| crystal | symmetry | system | theory | result | expt. |
|---|---|---|---|---|---|
| PtS2Cl2 | C2/m | - | r2SCAN+D3(BJ) | cell volume per atom 21 Å3/atom | - |
| SrZn2P2 | P-3m1 | Al substituting for Zn, 1 in 12 | DFT-LDA | calculated max. energy gap near E_F 0.498 eV; calculated energy of the lowest unoccupied state relative to the highest occupied state 0.000 eV | undoped SrZn2P2 (P-3m1): band gap 1.7 eV (powder, diffuse reflectance) |
| Cs3Rb2I5 | C2/m | (100) slab, 7.6 Å thick | HISS | calculated E_g 3.9 eV | - |
| Lu2PbCl2 | R-3m | sheet, number of layers: 2 | r2SCAN+D3(BJ) | cleavage energy 0.2 J m-2 | - |
| Pd3AuSn2Sb6 | R-3 | - | PET-OMAD-S (machine-learned potential) | incompressibility 87 GPa | - |
| CaCoGa4 | Cmcm | - | r2SCAN meta-GGA | lattice parameter a 4.051 angstrom; cell length b 15.57 angstrom; lattice constant c 6.509 angstrom | - |
| Ge3P4 | P-43m | germanium-site boron (BGe), site fraction 1/24 | vdW-DF-C09 | calculated energy of the lowest unoccupied state relative to the highest occupied state 0.000 eV | - |
| In3Ga3SeTe5 | Cm | sheet, 1 monolayer | rVV10 | cleavage energy 0.3 J m-2 | - |